First-principles data

stannite Cu<sub>2</sub>CdSnS<sub>4</sub> by LDA → volume 20.2 Å³ per atom
cubic Au<sub>3</sub>Cd in Pm-3m by PET-OMat-S (machine-learned potential) → volume 18.5 Å³ per atom; vs experiment: Au3Cd (P4/mmm): volume 17.46 Å³/atom (diffraction)
tetragonal ordered Hf<sub>0.5</sub>Zr<sub>0.5</sub>O<sub>2</sub> in I4<sub>1</sub>/a by MACE-MPA-0 (machine-learned potential) → volume 11.5 Å³ per atom
6H-ZnS, relaxed from P63mc polymorph 1 by PBE → volume 20.2 Å³ per atom; vs experiment: ZnS (10-layer polytype, P63mc): volume 19.76 Å³/atom (diffraction)
Sr2TiSnO6 in P4/mmm, +1% uniaxial strain along [100] by PBEsol → volume 12.7 Å³ per atom
orthorhombic Hf<sub>2</sub>ZrAl in Pmm2, -0.8% (010) biaxial strain by PBE → volume 21.0 Å³ per atom
tetragonal Ba<sub>2</sub>ZrTiO<sub>6</sub> in P4/mmm, uniaxial [110] strain of +2% by PBEsol → volume 13.7 Å³ per atom
zinc-blende HfC by LDA → volume 15.3 Å³ per atom
rhombohedral AgTaO<sub>3</sub> in R3c by MACE-MPA-0 (machine-learned potential) → volume 12.5 Å³ per atom; vs experiment: volume 12.10 Å³/atom (diffraction)
trigonal ordered Ge<sub>0.625</sub>Si<sub>0.375</sub> in P3m1 by PBE → volume 22.5 Å³ per atom
MgGeO2 in P4mm by rev-vdW-DF2 → volume 15.5 Å³ per atom
rhombohedral PtNi<sub>4</sub>Si<sub>10</sub> in R-3m by revPBE → volume 14.4 Å³ per atom